Simulation summary

Task: estimate the PET-MAD-S 1.6 (machine-learned potential) result for ordered Hf0.25Zr0.75N in R-3m, rhombohedral.
Answer: elastic stiffness coefficient c44 168.8 GPa

Task: estimate the GGA-PBE result for Sn3Ge8Si3 in Cm, monoclinic.
Answer: near-Fermi-level density of states (DOS, window half-width ≈ 0.4 eV) 0.083 states/eV per atom

Task: estimate the GGA-PBEsol result for Al4PAs3 in P-43m (+1% uniaxial strain along [001]).
Answer: volume per atom 22.3 Å³ per atom

Task: estimate the LDA result for GeBi4Te7 in P-3m1, trigonal.
Answer: calculated minimum direct band gap 0.403 eV
When it is measured, the band gap is 0.22 eV (0 K, intrinsic conductivity against temperature).

Q: What does PBEsol+D3(BJ)+U give for Sr2Cu3InO7 in Pmmm, orthorhombic (at 8 gigapascals)?
A: The calculated E_g is 0.00 eV.

Task: estimate the r²SCAN result for wurtzite germanium carbide in P63mc, hexagonal (from an initial WZ structure).
Answer: incompressibility 190 GPa

Task: estimate the PBE0@PBE result for tin dioxide in P41212, tetragonal (at 6 gigapascals).
Answer: calculated E_g 3.47 eV
Measurements on SnO2 (rutile, P42/mnm) at ambient pressure find a band gap of 3.5 eV.

Q: What does GGA-PBEsol give for Ba3BPO3 in P63/mmc, hexagonal (+2% isotropic strain within the (0001) plane)?
A: The calculated minimum direct band gap is 1.563 eV.

Task: estimate the GGA-PBEsol result for KFeCl4 in P21/c (spins alternating (010) planes).
Answer: net magnetization 0.00 μB/atom

Task: estimate the SCAN result for ZrSnO4 in Pc (remark: doubtful: it includes the strain energy of another functional's geometry).
Answer: ΔH_f -2.82 eV/atom

Q: What does GGA-PBE give for a sheet of Ta2Se3S (remark: doubtful: it includes the strain energy of another functional's geometry)?
A: The ΔH_f is -0.84 eV/atom.

Q: What does MACE-MPA-0 (machine-learned potential) give for PdPt in Imma?
A: The relative energy vs. R-3m ordering is 4.824 meV per atom.

Q: What does RPBE give for KCdWNbO6 in F-43m?
A: The near-Fermi-level density of states (DOS, window half-width ≈ 0.2 eV) is 0.288 states/eV per atom.

Task: estimate the PW91 result for Ag in Fm-3m (remark: doubtful).
Answer: near-Fermi-level density of states (DOS, window half-width ≈ 0.2 eV) 0.275 states/eV per atom

Task: estimate the rev-vdW-DF2 result for thallium iodide in Fm-3m, cubic.
Answer: relative energy E_rel vs. the CsCl-type polymorph -5.37 meV per atom

Q: What does r2SCAN+SOC give for BaSrHfSnO6 in Pmmm, orthorhombic (uniaxial strain ∥ [010]: -0.8%)?
A: The electron effective mass m* is 0.37 m_0.

Task: estimate the GGA-PBEsol result for IrCuAl2 in P4/mmm.
Answer: volume per atom 13.1 Å³ per atom

Task: estimate the GGA-PBEsol result for W2MoO9 in Cmmm, orthorhombic (under uniaxial strain of +2.4% in the [010] direction, other dimensions fixed).
Answer: strain energy per atom 9.292 meV per atom and uniaxial normal stress (compression negative) 8.530 GPa

Task: estimate the GGA-PBE result for Co2TiRuSi8 in Pmm2, orthorhombic.
Answer: near-Fermi-level density of states (DOS, window half-width ≈ 0.4 eV) 0.306 states/eV per atom

Task: estimate the r2SCAN+rVV10 result for In2GaP2As in Cm, monoclinic (remark: doubtful: it includes the strain energy of another functional's geometry).
Answer: ΔH_f -0.34 eV/atom

Task: estimate the MACE-MPA-0 (machine-learned potential) result for FeCo5Pd2 in P3m1, trigonal.
Answer: volume per atom 12.4 Å³ per atom

Q: What does WC give for nickel monoboride in P63/mmc, hexagonal (+3% isotropic strain within the (0001) plane)?
A: The near-Fermi-level density of states (DOS, window half-width ≈ 0.2 eV) is 0.558 states/eV per atom and the mean magnitude of the group velocity on the Fermi surface is 3.689 10⁵ m/s.

Task: estimate the GGA-PBE result for hexagonal barium zirconium selenide in P63/mmc, hexagonal.
Answer: wavenumber of the lowest-lying optical phonon at the Brillouin zone centre (negative if imaginary) -55.44 cm-1

Task: estimate the r2SCAN+rVV10 result for BiTeF in P63mc (remark: doubtful: it includes the strain energy of another functional's geometry).
Answer: ΔH_f -1.24 eV/atom

Task: estimate the SevenNet-0+D3(BJ) (machine-learned potential) result for HfZrGeTiO8 in I-4.
Answer: Voigt–Reuss–Hill shear modulus 54.60 GPa, Young's modulus E in the Hill approximation 150.8 GPa, elastic stiffness coefficient c11 353.4 GPa, elastic stiffness coefficient c12 176.5 GPa, elastic stiffness coefficient c13 133.0 GPa and elastic stiffness coefficient c33 317.6 GPa

Q: What does PBE+D3(BJ) give for Fe4STe3 in I4mm (at 12 GPa)?
A: The (V − V_0)/V_0 is -13.39 %.

Q: What does PBEsol+D3(BJ) give for GeSiN2O in P1, triclinic (P1 configuration, 64% heteroatomic pairs) (remark: doubtful: it includes the strain energy of another functional's geometry)?
A: The relative energy vs. Cm ordering is 5.137 meV per atom.

Task: estimate the SevenNet-l3i5 (machine-learned potential) result for ordered Mg0.4Hg0.6O in Imm2, orthorhombic.
Answer: ΔH_f -1.12 eV/atom

Q: What does SevenNet-l3i5+D3(BJ) (machine-learned potential) give for H4MgZnO4 in C2/m, monoclinic?
A: The volume per atom is 8.0 Å³ per atom.

Q: What does GGA-PBEsol give for zinc-blende SiGe in F-43m (-0.8% biaxial strain in the (110) plane)?
A: The mass per unit volume is 3.986 g/cm3, the mean nearest-neighbour (NN) spacing is 2.384 angstrom, the shortest Ge–X distance (X in the first shell) is 2.384 angstrom, the maximum first-shell bond length around germanium is 2.393 angstrom and the out-of-plane strain ε_⊥ for the (110) orientation is 0.393 %.

Q: What does PBEsol+D3 give for Ga5AsSb4 in I-4?
A: The ΔH_f is -0.15 eV/atom.

Task: estimate the MACE-MPA-0 (machine-learned potential) result for Sr3ZrHf2O9 in P4/mmm (-2.25% biaxial strain in the (110) plane).
Answer: volume per atom 14.0 Å³ per atom